First-principles data

rVV10 run on C₁₆H₁₁ClO [P1], under biaxial strain of -0.5% in the (001) plane finished: hole conductivity effective mass (directional harmonic mean) = 2.488 mₑ, E_strain = 0.038 meV atom⁻¹, mean in-plane stress σ∥ (positive = tensile) = -0.123 GPa
HSE06 run on W₂TiVO₈ [Cmmm] (remark: not the ground state) finished: volume per atom = 10.6 Å³ per atom
N12 run on hexagonal-diamond Ge [P6₃/mmc], [0001]–[11̄00] shear strain: +3% finished: E_strain = 2.440 meV atom⁻¹, shear stress = 1.162 GPa
PBEsol run on HfSiO₄ [Cmmm] finished: static εr = 21.8 [measured: HfSiO4 (I41/amd): static permittivity = 9.71 (powder, LCR meter at 1 MHz)]
PBEsol run on MgMnIrPt [F4̄3m] (remark: not the ground state) finished: electronic DOS in a window of about ±0.2 eV centered on the Fermi energy = 0.604 states/eV per atom, mean Fermi velocity ⟨vF⟩ = 2.166 10⁵ m/s, spin polarization P close to the Fermi level = 79.62 %, isotropic shear modulus μ (Hill approximation) = 76.83 GPa, Young's modulus (Voigt–Reuss–Hill average) = 202.3 GPa, elastic stiffness constant C11 = 234.7 GPa
PBEsol run on FeCoPdMn [I4̄m2] finished: electronic DOS in a window of about ±0.2 eV centered on the Fermi energy = 0.995 states/eV per atom, mean Fermi velocity ⟨vF⟩ = 2.321 10⁵ m/s, spin polarization P close to the Fermi level = -52.90 %, max. atomic spin moment ms = 3.006 μB
PET-OMAD-S (machine-learned potential) run on HfVMoGa₄ [I4̄m2] finished: volume per atom = 15.3 Å³ per atom
r2SCAN+D3(BJ) run on HgI [I4/mmm] finished: volume per atom = 35.8 Å³ per atom [measured: volume = 34.92 Å³/atom (150 K, diffraction)]
EV93 run on Rb₂Cu₂STe [Amm2] finished: effective mass of electrons = 0.42 mₑ
WC run on IrGa [R3̄m] finished: electronic DOS in a window of about ±0.2 eV centered on the Fermi energy = 0.616 states/eV per atom, mean Fermi velocity ⟨vF⟩ = 6.252 10⁵ m/s
PET-MAD-S 1.6 (machine-learned potential) run on NbW5Mo [Fmm2], +2.25% biaxial strain in the (001) plane finished: E_strain = 18.54 meV atom⁻¹, mean in-plane stress σ∥ (positive = tensile) = 7.904 GPa
PET-OMat-S (machine-learned potential) run on IrNi₄ [Immm] finished: formation enthalpy = 0.03 eV atom⁻¹
r2SCAN run on Fe₃Au₈ [C2/m], collinear AFM, moments changing sign from one (010) plane to the next finished: electronic DOS in a window of about ±0.4 eV centered on the Fermi energy = 0.550 states/eV per atom, max. atomic spin moment ms = 3.395 μB, relative energy vs. the run started from ferromagnetic order = 56.74 meV per Fe atom
MACE-MPA-0 (machine-learned potential) run on HfZr₂NbO₈ [I4/mmm] finished: volume per atom = 11.1 Å³ per atom
HSE06 run on Al [Fm-3m], +1.12% shear strain between [001] and [110] finished: electronic DOS in a window of about ±0.2 eV centered on the Fermi energy = 0.348 states/eV per atom, mean Fermi velocity ⟨vF⟩ = 15.91 10⁵ m/s
PBEsol+DMFT run on MgCu₂ZnO₄ [C2] finished: largest screened d-shell local moment in the paramagnetic phase = 0.939 μB, maximum equal-time d-shell moment = 0.974 μB